First-principles data

We ran r2SCAN on the (011) facet of barium hafnium oxide BaHf15O31 (P1) (remark: may be polar) and found that its γ_surf is 1.1 J/m2.
We ran HSE06 on InGeO2N (C2/m) and found that its theoretical band gap is 1.5 eV.
We ran r2SCAN on the cesium thallium telluride CsTlTe (P21/m) and found that its B_0 is 14 GPa.
We ran r2SCAN on vanadium pentoxide (V2O5) (P4/nmm) and found that its mean atomic volume is 13 Å3/atom. In the lab, V2O5 (Pmmn) shows a volume of 12.80 Å³/atom (292 K, diffraction).
When double perovskite BYNO is calculated with HSE06, the theoretical smallest direct band-gap energy E_g,dir is 4.50 eV. In experiments on it, the band gap is 3.8 eV (powder, diffuse reflectance).
When ordered In0.5GaAl0.5O3 (C2/m) is calculated with r2SCAN, the volumetric mass density is 5.68 g/cc and the energy of cohesion is 5.16 eV/atom.
When the (10-11) facet of sodium platinum silver boride NaPt3AgB (P6/mmm) is calculated with r2SCAN, the work function Φ is 4.3 eV.
When scandium(III) telluride (Sc2Te3) (P21/m) is calculated with PBEsol, the E_form is -1.2 eV/atom.
When intermetallic VAgAl (P4/nmm) is calculated with r2SCAN, the B_0 is 132 GPa.
We ran r2SCAN on the (111) surface of InSi23 (Pm-3n) (remark: on the Si side of (111), next to Si) and found that its DFT-r2SCAN reaction barrier for N2 dissociation starting from the free molecule and clean surface is 1.85 eV.
We ran r2SCAN on the intermetallic Ca2Sm3Pt3 (11-22) surface (P63/mcm) and found that its work function Φ is 2.9 eV.
We ran r2SCAN on ThRu3 (Cmcm) and found that its Wulff-shape surface energy Σγ_hkl A_hkl/ΣA_hkl is 1.41 J/m2, its percentage of total facet area from the dominant form in the equilibrium morphology is 49 %, its equilibrium morphology flatness is 2.36, its elongation of the equilibrium crystal habit is 1.01, its Wulff crystal sphericity is 0.83 and its formation energy of a 5 nm nanoparticle is 0.094 eV/atom.
When PbCdTeO6 (P-31c) is calculated with r2SCAN, the E_form is -1.0 eV/atom.
We ran r²SCAN+rVV10 on Mg8Hg2AlMoTe12 (P1) and found that its shear modulus G is 12 GPa and its modulus of elasticity in tension is 32 GPa.
We ran r2SCAN on the (211) surface of Ni6GeB2 (Immm) (no spin) and found that its γ_surf is 1.9 J/m2.
We ran r2SCAN on the manganese hafnium nitride MnHf29N40 (Cm) and found that its mean atomic volume is 13 Å3/atom.
When the cesium promethium telluride CsPmTe2 (R-3m) is calculated with r²SCAN+rVV10 (remark: 4f moments left out), the magnetization M is 0.0 μB/atom.
When CaAl2SiO6 (P-1) is calculated with HSE06, the theoretical band gap is 6.8 eV.
When intermetallic PtGaAl (F-43m) is calculated with r2SCAN, the mean atomic volume is 17 Å3/atom.
When the niobium molybdenum cobalt silicide NbMoCo2Si2 (Pmn21) is calculated with r2SCAN, the mean formation energy of a set of vacancies is 2.11 eV.
We ran r2SCAN on Ba10Th5Ta8W2N30 (I4/m) and found that its mean atomic volume is 16 Å3/atom.
We ran a fit to the RPA's screening (on r²SCAN's bands) on Ag4HgGe2S7 (Cc) and found that its inverse range of the dielectric screening is 1.24 Å⁻¹.
When ordered Ba0.75Sr2.25BiI3 (Pm-3n) is calculated with r²SCAN+rVV10, the magnetization M is 0.0 μB/atom.
When the lutetium tantalum carbide Lu6Ta3C8 (P-31m) is calculated with r2SCAN, the E_form is -0.6 eV/atom.
When Ca2Y7Pd6 (R3) is calculated with r2SCAN, the shear modulus G is 14 GPa and the modulus of elasticity in tension is 40 GPa.
We ran r²SCAN+rVV10 on the barium iridium phosphide BaIr2P2 (P3221) and found that its shear modulus G is 59 GPa and its modulus of elasticity in tension is 155 GPa.
We ran r2SCAN on a neutral Cd-site vacancy in cadmium tin selenide CdSnSe2 (R-3m) and found that its change in total cell magnetization due to one vacancy is 0.00 Bohr magnetons.
When the yttrium bismuth oxide Y3Bi2O (P4/nmm) is calculated with r2SCAN, the mean atomic volume is 26 Å3/atom.
We ran r2SCAN on the BaSr2Mg2Cu2As2P2 (01-12) surface (P-3) and found that its γ_surf is 0.8 J/m2.
When intermetallic ScZrBi2 (P-6m2) is calculated with r²SCAN+rVV10, the theoretical band gap is 0.0 eV.
We ran r2SCAN on the Ti2Si3S (010) surface (Cmcm) and found that its γ_surf is 0.5 J/m2.
We ran optB88-vdW on Sr2C13O2 (P321) and found that its magnetization M is 0.0 μB/atom.